Calculated properties

| Formula | Space group | System | Method | Remark | Result | experimental value |
|---|---|---|---|---|---|---|
| orthorhombic In₂AlAg₃Zr₆ | Cmmm | - | PBEsol | - | density of states within about 0.4 eV of the Fermi energy 0.755 states/eV per atom; modulus of rigidity (Hill average) 46.83 GPa; E_VRH 123.4 GPa; highest phonon frequency at q = 0 for the cell used in the calculation 261.2 1/cm; formation energy referenced to the P4/mmm phases of Zr₂AgAl and Zr₂AgIn 7.258 meV/atom; Voigt-Reuss-Hill Poisson ratio ν_VRH 0.317 | - |
| trigonal Al₅InN₄P₂ | P3m1 | fixed GaAl₅N₄P₂ cell | r²SCAN+D4 | - | density of states within about 0.4 eV of the Fermi energy 0.111 states/eV per atom | - |
| hexagonal Al₃Au₂Sr | P6/mmm | - | PBEsol | - | density of states within about 0.4 eV of the Fermi energy 0.347 states/eV per atom; highest phonon frequency at q = 0 for the cell used in the calculation 369.4 1/cm | - |
| hexagonal Al₃PtTa₂ | P6₃/mmc | fixed Ta₂NiAl₃ cell | r2SCAN | - | density of states within about 0.4 eV of the Fermi energy 0.329 states/eV per atom | - |
| cubic CuHg₃ | Pm-3m | - | r2SCAN | - | density of states within about 0.4 eV of the Fermi energy 0.346 states/eV per atom; highest phonon frequency at q = 0 for the cell used in the calculation 129.1 1/cm | - |
| monoclinic Sc₂Zr₄C₃ | C2/m | - | r2SCAN | - | density of states within about 0.4 eV of the Fermi energy 0.583 states/eV per atom; highest phonon frequency at q = 0 for the cell used in the calculation 568.5 1/cm; formation energy referenced to the R-3m phases of Sc₂C and Zr₂C 0.573 meV/atom | - |
| Zr2TaRu6Sn3 | Cmmm | - | HSE06 | - | density of states within about 0.4 eV of the Fermi energy 0.348 states/eV per atom | - |
| triclinic In₂RhCoO₈ | P-1 | - | PBEsol+SOC | - | density of states within about 0.4 eV of the Fermi energy 0.629 states/eV per atom; largest local spin magnetic moment μ_spin 0.893 Bohr magnetons; maximum magnitude of the site-projected orbital moment 0.034 Bohr magnetons | - |
| IrSiGe | Pmn21 | - | vdW-DF-cx | - | density of states within about 0.4 eV of the Fermi energy 0.380 states/eV per atom | - |
| tetragonal Ga₂AuAgZr₈ | P422 | - | LDA | - | density of states within about 0.4 eV of the Fermi energy 1.209 states/eV per atom | - |
| tetragonal V₂Se | P4/nmm | - | r²SCAN+D3(BJ) | - | density of states within about 0.4 eV of the Fermi energy 0.748 states/eV per atom; highest phonon frequency at q = 0 for the cell used in the calculation 337.3 1/cm | - |
| hexagonal NiCo₃ | P-6m2 | - | SOGGA11 | - | density of states within about 0.4 eV of the Fermi energy 1.210 states/eV per atom; spin polarization near the Fermi level -61.71 %; largest local spin magnetic moment μ_spin 1.651 Bohr magnetons | - |
| monoclinic Au₄V | C2/m | - | vdW-DF-C09 | - | density of states within about 0.4 eV of the Fermi energy 0.752 states/eV per atom; largest local spin magnetic moment μ_spin 2.162 Bohr magnetons | Au4V (I4/m): ordered moment 1 μB (for V, pulsed-field magnetization) |
| monoclinic Pt₂Sr₂Si₃Ge₃ | C2 | - | r2SCAN | - | density of states within about 0.4 eV of the Fermi energy 0.295 states/eV per atom; highest phonon frequency at q = 0 for the cell used in the calculation 385.6 1/cm; formation energy referenced to the I4mm phases of SrPtGe₃ and SrPtSi₃ 4.469 meV/atom | - |
| rhombohedral NbO₂ (niobium dioxide) | R3m | - | r²SCAN+D3(BJ) | - | density of states within about 0.4 eV of the Fermi energy 0.597 states/eV per atom | - |
| trigonal WZr₄HfN₆ | P3m1 | - | r2SCAN | - | density of states within about 0.4 eV of the Fermi energy 0.335 states/eV per atom | - |
| orthorhombic Ti₃Zr₃Te₄ | Amm2 | - | optB88-vdW | - | density of states within about 0.4 eV of the Fermi energy 0.808 states/eV per atom | - |
| hexagonal WTa₂N₃ | P-62c | - | HSE03+SOC | - | density of states within about 0.4 eV of the Fermi energy 0.302 states/eV per atom | - |
| cubic SnNiGe | F-43m | - | AM05 | doubtful | density of states within about 0.4 eV of the Fermi energy 0.358 states/eV per atom | - |
| L12 ZrPt3 | Pm-3m | - | TPSS | - | density of states within about 0.4 eV of the Fermi energy 0.323 states/eV per atom | - |
| tetragonal Ga₄Zr₃HfSb₄ | I4mm | - | r2SCAN | - | density of states within about 0.4 eV of the Fermi energy 0.603 states/eV per atom | - |
| tetragonal AuCuRh₈ | P4/m | - | HSE06 | - | density of states within about 0.4 eV of the Fermi energy 0.859 states/eV per atom; highest phonon frequency at q = 0 for the cell used in the calculation 238.0 1/cm; formation energy referenced to the I4/m phases of Rh₄Cu and Rh₄Au -3.190 meV/atom | - |
| tetragonal CuRh₄ | I4/m | - | r2SCAN | - | density of states within about 0.4 eV of the Fermi energy 1.221 states/eV per atom; highest phonon frequency at q = 0 for the cell used in the calculation 223.8 1/cm | - |
| orthorhombic Pt₂Nb₅Ta₃ | Amm2 | - | BEEF-vdW | - | density of states within about 0.4 eV of the Fermi energy 1.081 states/eV per atom; formation energy referenced to the Fmmm phases of Nb₄Pt and Ta₄Pt 2.377 meV/atom | - |
| NbPt3S8 | P-3m1 | on the lattice of NbSn3S8 | LDA | - | density of states within about 0.4 eV of the Fermi energy 0.316 states/eV per atom | - |
| rhombohedral Ga₂In₅Sb₇ | R3m | - | r2SCAN | - | density of states within about 0.4 eV of the Fermi energy 0.055 states/eV per atom | - |
| monoclinic GaAl₂Zr₆C₃ | C2/m | (001) plane strained biaxially by -2% | r²SCAN+SOC | - | density of states within about 0.4 eV of the Fermi energy 0.370 states/eV per atom; energy relative to the unstrained structure 13.21 meV/atom; mean in-plane normal stress in the tension-positive convention -6.231 GPa | - |
| orthorhombic Co₅Ti | Cmmm | - | LDA | - | density of states within about 0.4 eV of the Fermi energy 1.254 states/eV per atom; spin polarization near the Fermi level -32.07 %; largest local spin magnetic moment μ_spin 1.254 Bohr magnetons | - |
| hexagonal Al₃AuAgSr | P6₃/mmc | - | HSE12 | - | density of states within about 0.4 eV of the Fermi energy 0.231 states/eV per atom; modulus of rigidity (Hill average) 49.71 GPa; E_VRH 123.3 GPa; highest phonon frequency at q = 0 for the cell used in the calculation 363.0 1/cm; formation energy referenced to the P6/mmm phases of SrAg₂Al₃ and SrAu₂Al₃ -0.356 meV/atom; Voigt-Reuss-Hill Poisson ratio ν_VRH 0.241 | - |
| trigonal Al₃N₂P | P3m1 | - | LDA | - | density of states within about 0.4 eV of the Fermi energy 0.063 states/eV per atom | - |
| monoclinic PtZrHf₂Se₇Te | Pm | - | SG4 | - | density of states within about 0.4 eV of the Fermi energy 0.175 states/eV per atom | - |
| monoclinic NiPd₂Ag₂ | P2/m | - | PBEsol | - | density of states within about 0.4 eV of the Fermi energy 0.934 states/eV per atom; spin polarization near the Fermi level -37.67 %; highest phonon frequency at q = 0 for the cell used in the calculation 247.6 1/cm; largest local spin magnetic moment μ_spin 0.646 Bohr magnetons; formation energy referenced to the R-3m phases of Pd₄Ni and Ag₄Ni -11.57 meV/atom | - |